Simulation summary

Crystal  Space group  System  lab value  Theory  Remark  Result
CuAlSSe  #9  -  -  DFT-PBE  -  cell volume per atom 20.4 Å³ per atom
TiAlO3 (titanium aluminum oxide)  #161  -  -  SevenNet-0 (machine-learned potential)  -  cell volume per atom 9.8 Å³ per atom
α-Bi2Se3  -  nanosheet, N = 3 layers  -  r2SCAN+D3(BJ)  -  VBM depth below vacuum 5.65 eV
Ta2NbWMo2 intermetallic  #35  -  -  DFT-PBEsol  -  bulk modulus 245 GPa
Sb2Te3  Pnma  sheet, 2 layers  -  PBE+D3(BJ)  -  conduction band minimum below the vacuum level 4.07 eV
monoclinic InGaO3  -  (100) surface plane, 12.7-Å-thick slab  -  DFT-PBEsol  -  VBM depth below vacuum 6.74 eV
Cr  -  film, in (111) orientation,, thickness ≈ 7 Å, Mn substituted for the outermost Cr  -  hybrid DFT (HSE06)  doubtful  highest spin magnetic moment among all atomic sites 4.013 μB
Sc2O3  R-3c  N substituting for O, 1 in 24  undoped Sc2O3 (bixbyite, Ia-3): band gap = 6.3 eV  DFT (r2SCAN)  -  computed largest eigenvalue gap in the neighborhood of the Fermi level 2.513 eV; computed energy of the lowest unoccupied state relative to the highest occupied state 1.505 eV
PdNi3 intermetallic  #59  -  -  MEAM (force field)  -  bulk modulus 187 GPa
YSc2InN4 (yttrium scandium indium nitride)  #119  (100) surface plane, 9.2-Å-thick slab  -  DFT-PBEsol  -  average nearest-neighbor distance 2.208 Å; film thickness t from the outermost nuclear positions 7.139 Å; shortest interatomic distance 2.135 Å
BaSrHfTiO6  #216  -  -  MACE-MPA-0 (machine-learned potential)  -  formation energy per atom -3.38 eV/atom
HfZrGe2O8  #82  neutral zirconium on the germanium site (Zr(Ge)) (site 2 of 2), 24-atom supercell, referenced to the pure elements  -  SevenNet-0+D3(BJ) (machine-learned potential)  -  E_f -4.11 eV
HfZrS4  Pc  -  -  HSE03  doubtful: it includes the strain energy of another functional's geometry  ΔE_mix vs. Pca21 ZrS2 and Pca21 HfS2 0.130 meV atom⁻¹
hcp Co  -  -  volume = 11.08 Å³/atom (diffraction)  DFT-PBEsol  -  cell volume per atom 10.3 Å³ per atom
TaNbAsP  Imm2  (010) surface, 3.4 Å film  -  rev-vdW-DF2  doubtful: it includes the strain energy of another functional's geometry  surface formation energy 2.08 J m⁻²
Pt3Ag2 intermetallic  #12  (001) surface plane, 9.0-Å-thick slab  -  DFT-PBEsol  -  surface formation energy 1.48 J m⁻²
NaAlSi (sodium aluminum silicide)  #129  -  -  DFT (r2SCAN)  doubtful: it includes the strain energy of another functional's geometry  formation energy per atom -0.15 eV/atom
Sn4As3 (tin arsenide)  #166  -  -  DFT-PBEsol  -  formation energy per atom -0.10 eV/atom
Ti2NbN3 (titanium niobium nitride)  #2  neutral titanium-site vacancy (V(Ti)) (site 1 of 2), 24-atom supercell, referenced to the pure elements  -  DFT (LDA)  -  E_f 3.70 eV
LiCd5O3F5  #160  -  -  DFT (LDA)  -  computed largest eigenvalue gap in the neighborhood of the Fermi level 0.730 eV; computed energy of the lowest unoccupied state relative to the highest occupied state 0.730 eV
Bi2Te3 (bismuth telluride)  #166  -  volume = 33.87 Å³/atom (diffraction)  DFT (LDA)  -  cell volume per atom 33.2 Å³ per atom
TiSi (titanium silicide)  #65  -  -  DFT (r2SCAN)  -  density of electronic states g(E) within roughly 0.2 eV on either side of the Fermi level 0.548 states/eV per atom
orthorhombic Cu2GeSe3  -  (100) surface plane, 4.0-Å-thick slab  -  DFT-PBE  -  VBM depth below vacuum 4.38 eV
HfTi5N6 (hafnium titanium nitride)  #10  -  -  GFN1-xTB (tight binding)  -  Voigt–Reuss–Hill shear modulus 108.6 GPa; Hill Young's modulus E_H 280.1 GPa; Poisson's ratio (Hill) 0.290